Calculated properties

crystal & symmetry & case & functional & mean atomic volume [Å^3/atom] & experiment \\
\hline
TaNS & Pmmn & - & r²SCAN & 18.0 & - \\
Sc$_{22}$Zn$_{17}$O$_{24}$ & P$\bar{3}$ & non-spin-polarized & r²SCAN & 13.6 & - \\
NdAlBi$_{2}$ & P$\bar{1}$ & - & r²SCAN+rVV10 & 27.9 & - \\
Ta3Mo3C & Cm & - & r²SCAN & 15.1 & - \\
CrMgO$_4$ & Cmcm & - & r²SCAN & 12.0 & volume = 11.78 Å³/atom (diffraction) \\
Y$_2$Sr$_2$CP$_2$ & P6$_3$/mmc & - & r²SCAN & 27.3 & - \\
Bi$_5$Ta$_3$ & P4/mmm & - & r²SCAN+rVV10 & 26.7 & - \\
CuRhRaH$_6$ & P$\bar{6}$m2 & - & r²SCAN & 11.6 & - \\
YCu3As2 & P4/nmm & no spin & r²SCAN & 16.4 & - \\
Mo$_3$C$_2$H & P$\bar{6}$m2 & - & r²SCAN & 9.8 & - \\
Be$_9$Co$_2$Ge & P$\bar{4}$m2 & - & r²SCAN & 8.3 & - \\
O3-type CrNaS$_2$ & - & - & r²SCAN & 17.9 & volume = 17.77 Å³/atom (300 K, diffraction) \\
Au$_2$Mn$_2$O$_5$ & P$\bar{1}$ & - & r²SCAN+U & 12.4 & - \\
HfInAg$_3$O$_5$ & P2/c & - & r²SCAN & 14.9 & - \\
Ag3GaSiO5 & Cc & - & r²SCAN & 13.4 & - \\
SbAsO$_5$ & P2$_1$2$_1$2$_1$ & non-spin-polarized & r²SCAN+rVV10 & 12.3 & SbAsO5 (P212121): volume = 14.04 Å³/atom (diffraction) \\